Formula	Space group	Case	Theory	V/N [Å³/atom]	measured
CdZn4Se2Te3	R3m	-	GGA-PBEsol	27	-
B19 WIr	-	-2.25% biaxial strain in the (010) plane	GGA-PBEsol	14	unstrained WIr (Pmma): volume 14.78 Å³/atom (diffraction)
Ga2 Ir1 Sc1	Cmcm	+1.5% uniaxial strain along [010]	PET-OMat-S (machine-learned potential)	17	-
Hg6S2Te3Se	P1	-	Stillinger-Weber (force field)	30	-
Cu2 Ru1 Ta1	I4/mmm	-	PET-MAD-S 1.6 (machine-learned potential)	14	-
Nb3 Ni1 Pd2 Ti6	Cmmm	-	r²SCAN	16	-
Hf1 N1 Ta1	P4/nmm	-	r²SCAN+SOC	14	-
Ba4SiGeTe4Se4	Pm	-	r²SCAN+rVV10	34	-